Computed values

Formula & Symmetry & Case & Method & Result & observed \\
\hline
Ni$_{5}$AuSn$_{2}$ & Amm2 & ε = -4.5% along [010], all other strain components zero & PET-OMat-S (machine-learned potential) & elastic strain energy 22.84 meV atom⁻¹; uniaxial normal stress (compression negative) -12.69 GPa & - \\
MgBi & P-6m2 & - & LDA & DOS within ~0.2 eV of E$_{F}$ 0.505 states/eV per atom; ⟨v$_{F}$⟩ 10.39 10⁵ m/s & - \\
cadmium monoantimonide & Pbca & (001) biaxial strain, ε = +0.5% & GGA-PBE & volume 30.5 A^3/atom & unstrained CdSb (Pbca): volume 28.46 Å³/atom (diffraction) \\
Pb2BiNbO6 & P4/mmm & - & SevenNet-0 (machine-learned potential) & ΔH$_{f}$ -1.47 eV per atom & - \\